Simulation summary

According to DFT (LDA), SnO (Pmn21) has a volume of 17 Å³/atom. Experiment gives SnO (P4/nmm) a volume of 17.46 Å³/atom (diffraction).